Computed values

Zr12Sn3TcO32 [Fmm2] by HSE06 => computed Eg 3.48 eV
ZnNiO2 [R-3m] by r2SCAN+U => elastic shear modulus 85 GPa, Young's modulus 225 GPa
orthorhombic Sr6Mn2Fe2O13 [Cmmm, No. 65] by r2SCAN+U => computed smallest valence-to-conduction band separation at the same k-point 1.83 eV
triclinic Zr6RuO [P-1, No. 2] by r2SCAN => bulk elastic modulus 129 GPa
monoclinic Rb2Hg2PdI8 [C2/m, No. 12] by r2SCAN+rVV10 => elastic shear modulus 6 GPa, Young's modulus 16 GPa
FeCoGa6 [Cmmm] by PBEsol => E_f -0.28 eV per atom
monoclinic indium sesquiselenide (In2Se3) [Cm, No. 8] by r2SCAN+rVV10 => E_f -0.65 eV per atom; vs lab value: In2Se3 (hexagonal): formation enthalpy = -326.4 kJ/mol (298 K)
tetragonal ordered Sn0.1Ge0.9 [I-4m2, No. 119] by HSE06 => computed Eg 0.43 eV; vs lab value: Sn0.1Ge0.9 (alloy, Fd-3m): smallest direct gap = 0.53 eV (film, 59 nm, 82 K, photovoltage spectroscopy)
PbMg3Cd4Zn8Se16 [P-4m2] by an optimally tuned hybrid (PBE-based) => SR exact-exchange weight from optimal tuning 30.1 %, second central moment of the Wannier function used in the tuning procedure 4.05 Å²
monoclinic K2Ag8MnAl5F28 [P2/m, No. 10] by r2SCAN+rVV10 => density 4.96 g cm⁻³, ΔE vs. competing phases 16 meV atom⁻¹, cohesive energy 4.46 eV per atom
Mg3(AsO4)2 [P21/c] by r2SCAN => magnetic moment per atom 0.00 μB per atom
monoclinic Se5S [C2, No. 5] by r2SCAN+rVV10 => bulk elastic modulus 20 GPa